Simulation summary

Measurements on unstrained MgO (Fm-3m) find a volume of 9.33 Å³/atom (298 K, diffraction). PW91 gives cubic MgO (Fm$\bar{3}$m, No. 225) (+1.5% uniaxial strain along [110]) a volume of 9.9 Å³ per atom. DFT-LDA gives trigonal CdGe$_{2}$I$_{6}$ (P$\bar{3}$m1, No. 164) an electron effective mass of 0.55 electron masses. non-SCC DFTB (tight binding) predicts that beta-cristobalite SiO$_{2}$ (I$\bar{4}$2d, No. 122) (+1.5% biaxial strain in the (001) plane, other dimensions held) has an energy relative to the unstrained cell of 0.964 meV/atom and a mean in-plane stress, positive in tension of 0.724 GPa. CHGNet 0.3.0 (machine-learned potential) predicts that chalcopyrite AgGaSe$_{2}$ has a lowest optical phonon at the zone centre (negative if imaginary) of -27.40 cm⁻¹.